First-principles data

crystal	symmetry	system	theory	remark	result	experimental value
monoclinic Ca-Rh-Cu compound Ca3RhCu	P21/m, No. 11	-1.6% biaxial strain parallel to (100)	r2SCAN	doubtful	mean density of states in a window of roughly ±0.2 eV centred on E_F 0.363 states/eV per atom	-
Fe2CoCuB4	Imm2	-	AM05	-	net magnetization 0.18 μ_B/atom	-
rhombohedral indium gallium aluminum antimonide (InGa3Al3Sb7)	R3m, No. 160	-	vdW-DF2	doubtful: it includes the strain energy of another functional's geometry	E_f -0.18 eV per atom	-
inverse perovskite Sr3SnO	-	shear strain of +3% between the [110] and [001] directions	optB88-vdW	-	strain energy 3.148 meV atom⁻¹; shearing stress (τ) 1.230 GPa	-
rhombohedral Hf3NbC2N2	R3m, No. 160	-	PBEsol	-	E_f -1.34 eV per atom	-
cubic Ca-Rh compound Ca2Rh	Fm-3m, No. 225	-	AM05	-	mean density of states in a window of roughly ±0.2 eV centred on E_F 0.792 states/eV per atom; mean magnitude of the group velocity on the Fermi surface 3.894 10⁵ m/s	-
monoclinic Ge5C7	Cm, No. 8	-1.2% biaxial strain parallel to (001)	PBEsol	doubtful: the cell may not be fully relaxed	mean density of states in a window of roughly ±0.4 eV centred on E_F 0.210 states/eV per atom	-
tetragonal Pt-Au-Zn compound Pt4AuZn3	I4/mmm, No. 139	-	SevenNet-l3i5 (machine-learned potential)	-	elastic modulus C44 49.17 GPa; Poisson's ratio from the Hill-averaged bulk and shear moduli 0.397; polycrystalline longitudinal elastic wave velocity v_l 3.942 km s⁻¹; S-wave velocity of the polycrystalline material 1.628 km s⁻¹; θ_D from the mean sound velocity 221.5 K	-
InGa2TeSe2	-	nanosheet, uniaxially strained in-plane by +1%, normal to a shortest lattice vector	r2SCAN	-	transverse in-plane strain ε_trans -0.235 %	-
trigonal ZrGe2O6	P-31m, No. 162	-	r2SCAN	-	elastic modulus C13 156.7 GPa; elastic modulus C33 324.6 GPa; elastic modulus C44 149.8 GPa; Poisson's ratio from the Hill-averaged bulk and shear moduli 0.273; polycrystalline longitudinal elastic wave velocity v_l 8.304 km s⁻¹; S-wave velocity of the polycrystalline material 4.641 km s⁻¹	-
orthorhombic lead aluminum hafnium oxide (PbAl2HfO6)	Amm2, No. 38	-	r2SCAN	-	electron effective mass m* 0.84 mₑ	-
Pd2Cu2Sn	C2/m	-	WC+SOC	-	calculated energy gap 0.00 eV	-
trigonal Ag-Li-La-Bi compound AgLi2LaBi2	P-3m1, No. 164	-	r2SCAN	-	E_f -0.69 eV per atom	-
monoclinic lanthanum bismuth telluride (La4Bi3Te)	P2/c, No. 13	-	r2SCAN	-	volume per atom 36.3 Å³ per atom	-
rhombohedral CaLa2GeO6	R-3, No. 148	-	RPA@r²SCAN	-	E_f -3.09 eV per atom	-
LuNi5	P6/mmm	-	BEEF-vdW	-	volume per atom 13.6 Å³ per atom	volume 13.39 Å³/atom (diffraction)